compound	symmetry	theory	volume [Å³/atom]	measured
diamond-cubic Ge	Fd-3m	LDA	23	volume 22.64 Å³/atom (298 K, diffraction)
rock-salt SrSe	-	AM05	30	volume 30.23 Å³/atom (diffraction)